DFT results

When CaMgAsI [Pmm2, no. 25] (biaxial ε∥ = +2%, (001) plane) is calculated with GW (G₀W₀@PBE), the calculated bandgap energy is 2.04 eV.

When Mn3Co6Ga2Si [I4/mmm] (+1% biaxial strain in the (001) plane) is calculated with PBEsol, the total magnetic moment per atom is 1.09 Bohr magnetons per atom.

When a 2D sheet of ZrSnS₄ (uniaxial ΔL/L0 = +1.5% along the in-plane direction orthogonal to a shortest lattice vector) is calculated with HSE06@PBE, the calculated Eg (direct) is 1.846 eV.

We ran r2SCAN on Ba₃ZrSn₂O₉ [P4/mmm, no. 123] and found that its directional harmonic mean hole mass ⟨1/mh*⟩⁻¹ is 1.804 mₑ.

We ran HSE06 on Ag₄TiSe₂S₂ [P-42₁m, no. 113] and found that its calculated bandgap energy is 2.05 eV.

We ran PBE0 on Al2PAs [Cm] (at 3 GPa) and found that its calculated Eg (direct) is 3.086 eV.

When Mg2ZnO3 [P-3m1] (+1.2% biaxial strain in the (0001) plane) is calculated with PBE, the directional harmonic mean hole mass ⟨1/mh*⟩⁻¹ is 1.099 mₑ, the E(ε) − E(0) is 3.227 meV per atom and the average of the two in-plane principal stresses (tension taken as positive) is 4.115 GPa.

When antimony arsenide (SbAs) [R3m, no. 160] (+1.5% [11-20]/[0001] shear strain) is calculated with LDA, the minimum optical phonon frequency ω_min at the Γ point (imaginary modes negative) is 119.7 cm^-1.

We ran PBE+SOC on Ga₃AlO₆ [Cm, no. 8] (biaxial ε∥ = +1%, (100) plane) and found that its calculated Eg (direct) is 2.351 eV. Experiment gives Al0.5Ga1.5O3 (alloy, monoclinic beta, C2/m) a band gap of 5.15 eV (film, XPS energy loss onset).

We ran PBE on NiCuZn₂ [Pmmm, no. 47] (biaxially strained by +2.4% in the (010) plane, cell otherwise fixed) (remark: without LO-TO splitting) and found that its top zone-centre optical mode is 206 cm^-1.

We ran r2SCAN+D4 on In₄Se₃S [P3m1, no. 156] and found that its directional harmonic mean hole mass ⟨1/mh*⟩⁻¹ is 0.266 mₑ.

When Ga₂NP [P-3m1, no. 164] (keeping the Al₂NP lattice) is calculated with rev-vdW-DF2, the mean nearest-neighbor separation is 2.224 Å and the average nearest-neighbor distance at the 3-coordinate Ga site is 2.128 Å.

When TiNbO₄ [Cmmm, no. 65] (+2.25% [010]/[001] shear strain) is calculated with PBE, the N(E) within ~0.2 eV of EF is 0.607 states/eV per atom, the E(ε) − E(0) is 1.731 meV per atom and the tangential stress is 2.184 GPa.

When Cr2PSb [P-6m2] is calculated with LDA (remark: not the ground state), the N(E) within ~0.2 eV of EF is 0.792 states/eV per atom, the average band velocity magnitude at EF is 2.716 10⁵ m/s, the spin polarization near the Fermi level is 15.57 % and the largest single-site spin moment (m_max) is 2.605 μB.

When silver (Ag) [Fm-3m, no. 225] (-2% uniaxial strain parallel to [001]) is calculated with revPBE+D3(BJ), the volume is 16.6 Å³ per atom. In the lab, unstrained Ag (Fm-3m) shows a volume of 17.05 Å³/atom (293 K, diffraction).

When cesium silver bismuth bromide (Cs₂AgBiBr₆) [P4/mmm, no. 123] (P4/mmm-ordered, unlike-pair fraction 33%) is calculated with PBEsol, the volume is 36.1 Å³ per atom.

When Cu2H2OS [Pm] is calculated with PBE (remark: doubtful), the longest Cu bond length in the first coordination shell is 2.338 Å.

We ran PBE on TaTi2PdSi4 [Pmmm] and found that its N(E) within ~0.2 eV of EF is 0.716 states/eV per atom.

We ran PBE on Hf₃WSi₂ [C2, no. 5] (keeping the Ta₃WSi₂ lattice) and found that its N(E) within ~0.4 eV of EF is 0.503 states/eV per atom.

When lead iron tantalate (Pb₂FeTaO₆) [Fm-3m, no. 225] (+1% uniaxial strain parallel to [111]) is calculated with r2SCAN0 (remark: not the ground state), the largest single-site spin moment (m_max) is 4.316 μB. In the lab, unstrained Pb2FeTaO6 (alloy, R3m) shows an ordered moment of 3.08 μB (for Fe, 10 K, neutron powder diffraction).

We ran LDA on Cu₃Sn [P6₃/mmc, no. 194] (+3% uniaxial strain parallel to [1-100]) and found that its volume is 13.6 Å³ per atom. As measured, unstrained Cu3Sn (Cmcm) has a volume of 14.28 Å³/atom (293 K, diffraction).

When PtNi₅ [Cmmm, no. 65] (-2% uniaxial strain parallel to [001]) is calculated with PBE, the lattice parameter a is 3.643 Å, the lattice parameter b is 10.88 Å, the lattice constant c is 3.545 Å, the crystallographic density Dx is 11.55 g/cm³, the mean nearest-neighbor separation is 2.494 Å and the shortest Ni–neighbor distance in the first coordination shell is 2.470 Å.

We ran LAK on Ni₃Sb [P6₃/mmc, no. 194] and found that its calculated bandgap energy is 0.00 eV.

When TiVFe₂ [P4/mmm, no. 123] is calculated with PBEsol, the enthalpy of formation is -0.31 eV per atom.

We ran r2SCAN+rVV10 on PbSnO2 [P4mm] (+3.6% biaxial strain in the (001) plane) and found that its E(ε) − E(0) is 21.97 meV per atom and its average of the two in-plane principal stresses (tension taken as positive) is 5.197 GPa.

When Mn₄Co₄CN [P4/mmm, no. 123] is calculated with PBE (remark: doubtful: it includes the strain energy of another functional's geometry), the enthalpy of formation is 0.02 eV per atom.

When α-PbO2-type magnesium hydride is calculated with PBEsol, the calculated Eg (direct) is 3.516 eV.

We ran r2SCAN0 on vanadium pentoxide (V₂O₅) [Pbam, no. 55] and found that its calculated Eg (direct) is 3.512 eV. In experiments on V2O5 (Pmmn), the smallest direct gap is 2.3 eV (powder, diffuse reflectance).

We ran PBE+D3(BJ) on MgCdZn2O4 [P3m1] and found that its directional harmonic mean hole mass ⟨1/mh*⟩⁻¹ is 0.597 mₑ.

When Ag₂ZnMn₃O₈ [R-3m, no. 166] is calculated with PBE+U, the lattice parameter a is 6.042 Å and the lattice constant c is 15.74 Å.

When β-H₂CoO₂ (biaxial ε∥ = +0.8%, (0001) plane) is calculated with r2SCAN+rVV10, the volume is 7.7 Å³ per atom.

When vanadium disulfide (VS₂) [P-3m1, no. 164] is calculated with vdW-DF-C09, the compression modulus is 57 GPa.